DFT results

compound; symmetry; theory; bulk modulus [GPa]; experiment
calcium chromite spinel; -; r2SCAN+U; 171; CaCr2O4 (Pnma): bulk modulus = 183 GPa (295 K, synchrotron X-ray diffraction to 16.2 GPa)
Cs₂Ga₂TaO₅(AsO₄); P2₁/m, No. 11; r2SCAN; 64; -
Zr₃TaO₃NS₄; C2/m, No. 12; r2SCAN; 183; -
Rb₂TlCdGaSe₄; P2₁2₁2₁, No. 19; r2SCAN; 17; -
cubic Laves phase CuBe₂; -; r2SCAN+rVV10; 148; -
LaMgAlS₄; Imma, No. 74; r2SCAN; 71; -
Cu₅(AsO₄)₃; C2/c, No. 15; r2SCAN+U; 96; -
Be₄Si₃S₁₀; C222, No. 21; r2SCAN+rVV10; 65; -
alpha-magnesium hydride; -; r2SCAN; 53; bulk modulus = 45 GPa (TiO2 type)
Ag₉MgAl₇Se₁₆; P4̄3n, No. 218; r2SCAN+rVV10; 63; -
WIr₂B₆; Cmcm, No. 63; r2SCAN; 318; -
YGe₃; Cmmm, No. 65; r2SCAN; 80; -
AlOF (aluminum oxyfluoride); Cmmm, No. 65; r2SCAN; 165; -
Mg7NiO8; R-3m; r2SCAN+U; 172; -
MgSb₂; P2₁/c, No. 14; r2SCAN+rVV10; 37; -
LaRh₃O₆; Cmmm, No. 65; r2SCAN; 203; -
Ti₃Ni₂₀P₆; Fm3̄m, No. 225; r2SCAN; 214; -
Al3VO6; R3; r2SCAN+U; 246; -
CsKTi4V6O24; R-3; r2SCAN+U; 40; -
TlCuO; Pnma, No. 62; r2SCAN+U; 21; -
La₂ThSi₆CN₁₀; Cmm2, No. 35; r2SCAN; 158; -
Cu₂V₂O₇ (copper pyrovanadate); Pnma, No. 62; r2SCAN+U; 55; Cu2V2O7 (phase not stated): bulk modulus = 64 GPa
Fe₅Ir₃; Cmmm, No. 65; r2SCAN; 237; -
Zn₄Sb₂Te₃; P2₁2₁2, No. 18; r2SCAN+rVV10; 49; -
Th₂SCl₂; R3̄m, No. 166; r2SCAN+rVV10; 39; -
TaOCl₂ (tantalum oxide dichloride); C2/m, No. 12; r2SCAN+rVV10; 49; -
Cu₂₄MgAl₇S₃₂; P4̄3m, No. 215; r2SCAN; 88; -
Mg3N2; Pbcn; r2SCAN; 125; -
NaSn₂N₂; R3̄m, No. 166; r2SCAN+rVV10; 87; -
LiGaTi2O6; R3; r2SCAN; 164; -
MgHf2Co2CuSb3; P3m1; r2SCAN; 120; -
NaCa₃Nb₄O₁₂; Pm, No. 6; r2SCAN; 171; -